Calculated properties

trisilver arsenate in No. 218
functional: HSE06 + spin-orbit coupling
DOS effective mass m_d* of the conduction band: 0.32 m0
effective density of states for electrons at T = 300 K: 4.6e+18 per cm³
hole mass: 1.7 m0
density-of-states mass m_d* for holes: 3.7 m0
effective density of states at the valence band edge at 300 K: 1.8e+20 per cm³

Na2BeO2 in P21/c
functional: r²SCAN
VB1–VB2 splitting: 0.00 eV

PdIn6 in No. 123
functional: r²SCAN
avg. Bader vol. (Pd): 21.7 Å3
avg. Bader vol. (In): 25.0 Å3

GeAt2 in No. 164
functional: r2SCAN+rVV10
conduction-band effective mass: 0.20 m0

Rb2NpF8 in No. 139
functional: r²SCAN
modulus of the Np atomic spin moment with SO coupling: 0.84 μ_B
total m_s (with SOC): 0.90 μB per formula unit

bunsenite (nickelous oxide)
functional: GW (G₀W₀@r2SCAN)
calculated E_gap: 3.66 eV
experiment: band gap = 3.86 eV (powder, diffuse reflectance)

KAu3In4 in P4/mmm
functional: r²SCAN
5d-projected local density of states at the Fermi level per eV per gold atom: 0.081
5s-projected local density of states at the Fermi level per eV per indium atom: 0.10
5p-projected local density of states at the Fermi level per eV per indium atom: 0.45

ThGe2 in Cmmm
functional: r²SCAN
CIE 1976 lightness: 76
a*: -2
b*: 0.00
CIE 1976 a,b chroma: 2